Simulation summary

hexagonal barium gold germanide (BaAuGe) (P63/mmc, no. 194) was studied in optB88-vdW, where its density of states within about 0.4 eV of the Fermi energy equals 0.740 states/eV per atom.

Within DFT-PBEsol, Zr substituting for Fe in L12 FePt3 (Pm-3m) (1 in 8) (remark: not the ground state) is found to have an energy of substitution of -3.31 eV.

Within PET-OMat-S (machine-learned potential), the orthorhombic Mo-Rh-Ni compound Mo2RhNi (110) surface (Pmmm, no. 47) (4.4 Å thick film) is found to have a surface energy per unit area of 2.21 J/m^2.

the orthorhombic Sc-Zn-Sn compound ScZnSn (001) surface (Pnma, no. 62) (12.3 Å thick film) was studied in HSEsol, where its workfunction equals 4.37 eV.

Within DFT-PBEsol, arsenic substituting for silicon (site 1 of 3) in monoclinic ordered TiSi0.75Ge0.25 (P2/m, no. 10) (with 16.7% arsenic) is found to have a density of states within about 0.4 eV of the Fermi energy of 0.625 states/eV per atom.

Within DFT-HSE06, the inverse perovskite Ba3SiO (001) surface (7.4 Å thick film) is found to have a calculated VBM–CBM gap of 0.38 eV. As measured, bulk Ba3SiO (orthorhombic inverse perovskite, Pnma) has a band gap of 0.62 eV (ceramic, 300 K, diffuse reflectance).

monoclinic MnSbO4 (P2/c, no. 13) was studied in HLE17, where its density of states within about 0.4 eV of the Fermi energy equals 0.189 states/eV per atom, its spin polarisation near the Fermi level equals 100 % and its maximum site-projected spin moment equals 3.936 μ_B.

Within r²SCAN+SOC, a neutral missing iridium atom in cubic V-Ir compound V3Ir (Fm-3m, no. 225) (32-atom simulation cell) is found to have a density of states within about 0.4 eV of the Fermi energy of 0.699 states/eV per atom.

Within DFT-r2SCAN, the monoclinic Cu2CdGeS3Te (010) surface (Cm, no. 8) (4.0 Å thick film) is found to have a surface energy per unit area of 0.46 J/m^2.

Within SOGGA11, molybdenum substituting for tantalum (3-fold site) in hexagonal tantalum aluminum carbide (Ta3AlC2) (P63/mmc, no. 194) (1 in every 24 substituted) is found to have a density of states within about 0.4 eV of the Fermi energy of 0.217 states/eV per atom.

The (11-20) face of trigonal strontium lanthanum platinum arsenide (SrLaPt2As2) (P-3m1, no. 164) (6.4 Å thick film) was studied in DFT-PBEsol, where its surface energy per unit area equals 1.21 J/m^2.

the rhombohedral La-Al compound La6Al7 (10-11) surface (R-3m, no. 166) (9.9 Å thick film) was studied in DFT-PBEsol, where its surface energy per unit area equals 1.11 J/m^2.

Within optPBE-vdW, monoclinic ordered In0.2Ga0.8P0.8Sb0.2 (Cm, no. 8) (remark: doubtful: it includes the strain energy of another functional's geometry) is found to have a heat of formation of -0.29 eV/atom.

P substituting for Te in Ag2HgGeS3Te (Cm) (1 in 4) was studied in MS1 (remark: doubtful: it includes the strain energy of another functional's geometry), where its energy of substitution equals 0.83 eV.

Within DFT-PBEsol, rhombohedral magnesium zirconium oxide (MgZrO3) (R3c, no. 161) is found to have a strong optical absorption onset E_onset at 10 μm⁻¹ of 5.003 eV, a reflectance (589 nm) of 13.21 %, a RI at 589 nm of 2.142, an optical constant k at λ = 589 nm of 0.000, a RI at 193 nm of 2.344 and an optical constant k at λ = 193 nm of 1.545.

The (311) face of cubic copper silicide (Cu3Si) (Pm-3m, no. 221) (9.7 Å thick film) was studied in DFT-r2SCAN (remark: doubtful), where its density of states within about 0.2 eV of the Fermi energy equals 0.315 states/eV per atom.